| Formula | Symmetry | Theory | Remark | Formation energy [eV per atom] | experiment |
|---|---|---|---|---|---|
| MgHfGa₂ | P4/mmm, No. 123 | DFT (LDA) | - | -0.38 | - |
| Li₆S₂Se | I4/mmm, No. 139 | DFT-PBEsol | - | -1.32 | - |
| BiInO₂S | P4mm, No. 99 | RPA@r2SCAN | - | -1.32 | - |
| barium dioxide | Immm, No. 71 | r2SCAN+D3(BJ)-ATM | - | -2.05 | BaO2 (I4/mmm): formation enthalpy = -634.2 kJ/mol (298 K, Kubaschewski thermochemical tables) |
| Cs₂HgF₅ | P4/mmm, No. 123 | DFT-HSE06 | - | -1.97 | - |
| SrAu2MgGe | Imm2 | DFT-HSE06 | - | -0.55 | - |
| PdGa₃ | Cmcm, No. 63 | PET-OMat-S (machine-learned potential) | - | -0.25 | - |
| MgThBr6 | C2/m | rVV10 | - | -1.90 | - |
| Ca₂Ge₃ | C2/m, No. 12 | r2SCAN+rVV10 | - | -0.35 | - |
| Ti₃VSi₂ | Cmmm, No. 65 | SevenNet-l3i5 (machine-learned potential) | doubtful: it relaxed to a cell whose proportions differ from the given one's by over 8% | -0.58 | - |
| IrPtCuGa | F-43m | MS0 | - | -0.30 | - |
| chromium tetraboride | Immm, No. 71 | AM05 | - | -0.35 | - |
| CoNi3V2Si6 | Fmm2 | DFT-r2SCAN | - | -0.39 | - |
| InGa₄Sb₃P₂ | Imm2, No. 44 | DFT-HSE06 | - | -0.28 | - |
| LaSc₂H₃At₆ | Cm, No. 8 | HSE06+D3(BJ) | - | -1.30 | - |
| inverse perovskite Sr₃SnO | - | DFT-PBEsol | - | -1.59 | - |